| Compound | Symmetry | Method | Random phase approximation (RPA) bulk modulus B [GPa] | expt. |
|---|---|---|---|---|
| orthorhombic Ti2NbAl | Cmcm, no. 63 | the RPA on the bulk modulus (on r²SCAN's orbitals) | 131 | - |
| orthorhombic SrZn2O3 | Immm, no. 71 | the RPA on the bulk modulus (on r²SCAN's orbitals) | 132 | - |
| orthorhombic ZrRh4Ir | Cmmm, no. 65 | the RPA on the bulk modulus (on r²SCAN's orbitals) | 244 | - |
| tetragonal Th3SeS2 | I4/mmm, no. 139 | the RPA on the bulk modulus (on r²SCAN's orbitals) | 125 | - |
| ZrTi2Nb2N5 | R-3m | the RPA on the bulk modulus (on r²SCAN's orbitals) | 293 | - |
| Ni2TaGa | Fm-3m | the RPA on the bulk modulus (on r²SCAN's orbitals) | 201 | - |
| tetragonal germanium nitride | I-42m, no. 121 | the RPA on the bulk modulus (on r²SCAN's orbitals) | 164 | Ge3N4 (Fd-3m): bulk modulus 322 GPa (laser ultrasonics) |
| Pt2HgCd | P4/mmm | the RPA on the bulk modulus (on r²SCAN's orbitals) | 164 | - |
| orthorhombic TaOsSi | Pnma, no. 62 | the RPA on the bulk modulus (on r²SCAN's orbitals) | 293 | - |
| trigonal HfZr3Re6Zn2 | P3m1, no. 156 | the RPA on the bulk modulus (on r²SCAN's orbitals) | 218 | - |
| cubic ordered Hf0.875Zr0.125C | Fm-3m, no. 225 | the RPA on the bulk modulus (on r²SCAN's orbitals) | 247 | - |
| cubic RbAcTe2 | Fm-3m, no. 225 | the RPA on the bulk modulus (on r²SCAN's orbitals) | 43 | - |
| L12 ZrIr3 | Pm-3m, no. 221 | the RPA on the bulk modulus (on r²SCAN's orbitals) | 291 | - |